Task: estimate the MS2 result for Nd3Ga3Ge2O10S3 (P-62c).
Answer: formation energy -2.21 eV atom⁻¹

Task: estimate the HSE06 hybrid DFT result for In₆S₇ (hexaindium heptasulfide) (P2₁/m, no. 11).
Answer: lattice parameter along the a axis 9.169 Å, unit-cell parameter b 3.908 Å, c lattice constant 17.463 Å and lattice angle β 102.15 deg
In experiments on In6S7 (P21/m), a = 9.088 Å (on the paper's own axes).